First-principles data

Calculations on ScInAl2N4 [P2/m] with DFT-PBE (remark: doubtful) yield a reciprocal of the direction-averaged inverse hole effective mass of 0.558 m0.
With SevenNet-0 (machine-learned potential), we obtain for neutral V_Ge in GeSiO4 [Cmmm] (relative to the pure elements, supercell of 24 atoms) a defect formation energy of 10.92 eV.
Calculations on Si_C in diamond (carbon) (1 in every 54 substituted) with DFT (LDA) yield a computed widest DOS gap near the Fermi level EF of 3.893 eV and a computed ε(lowest unoccupied) − ε(highest occupied) of 3.893 eV. Measurements on undoped C (diamond, Fd-3m) find a band gap of 5.5 eV.
With SevenNet-0 (machine-learned potential), we obtain for neutral V_Ge (next to 1 Ge and 3 Si) in Ge2Si3 [P-1] (supercell of 30 atoms, under germanium-rich conditions) a defect formation energy of 2.28 eV.
With PET-OMat-S (machine-learned potential), we obtain for the (11-20) surface of wurtzite CdS [P63mc] (6.2 Å film) a surface energy of 0.34 J/m2.
With vdW-DF-cx, we obtain for the (11-20) surface plane of silver chromium disulfide (AgCrS2) [R3m] (3.5 Å thick layer) an electron work function of 4.89 eV.
Calculations on TiNbC2(11-20) surface [R-3m] (7.7 Å thick layer) with rSCAN yield an electron work function of 3.88 eV.
Calculations on a 2D slab of Si5C3 with DFT (r2SCAN) yield a computed band-gap energy of 1.67 eV.